GaNbNi4 [C2/m, no. 12], (010) biaxial strain, ε = +2% / r²SCAN / a-axis length: 8.436 Å / b: 3.347 Å / unit cell dimension c: 5.519 Å / theoretical density: 8.955 g/cm^3 / avg. NN distance r_NN: 2.520 Å / shortest center-to-vertex distance in the Ni coordination polyhedron: 2.503 Å
LaPtSi [I41md], -0.5% biaxial strain in the (001) plane / r²SCAN / a-axis length: 4.259 Å / unit cell dimension c: 14.63 Å / theoretical density: 9.059 g/cm^3 / avg. NN distance r_NN: 2.694 Å / shortest center-to-vertex distance in the La coordination polyhedron: 3.191 Å / maximum first-shell La–neighbour separation r_max: 3.273 Å [experiment: unstrained LaPtSi (I41md): a = 4.247, c = 14.521 Å (powder XRD)]